First-principles data

Within WC, Ga₃Al₂P₅ [I4̄m2, #119] is found to have a calculated min. direct gap of 1.443 eV.
Cd₅Sn [R32, #155] (+1% biaxial strain in the (0001) plane) was studied in LAK, where its density of states within about 0.2 eV of the Fermi energy equals 0.376 states/eV per atom.
As measured, unstrained Ge (4-layer polytype, P63/mmc) has a highest zone-centre phonon of 299 cm⁻¹ (powder, Raman). Within PET-OMat-S (machine-learned potential), 2H-germanium (+2.4% uniaxial strain along [11-20]) (remark: without LO-TO splitting) is found to have a highest phonon wavenumber at q = 0 (without LO–TO splitting) of 274 1/cm.
KMgAs [P4/nmm] was studied in hybrid DFT (HSE06), where its calculated band gap E_g equals 2.05 eV.
A sheet of Mg₂SnBr₆ (+1.6% biaxial strain in its plane) was studied in DFT (PBEsol), where its electron affinity (EA) equals 3.51 eV.
InAlO₃ [P6₃/mmc, #194] (at 3 GPa) was studied in GW (G0W0 from PBE), where its calculated band gap E_g equals 3.93 eV.
Within DFT (PBEsol), BeAl [P6̄m2, #187] (at 8 GPa) is found to have a density of states within about 0.2 eV of the Fermi energy of 0.384 states/eV per atom and an average Fermi velocity of 11.47 10⁵ m/s.
TaNb₂N₃ [Cm, #8] was studied in DFT (LDA) (remark: doubtful: it includes the strain energy of another functional's geometry), where its ΔE_f equals -1.59 eV atom⁻¹.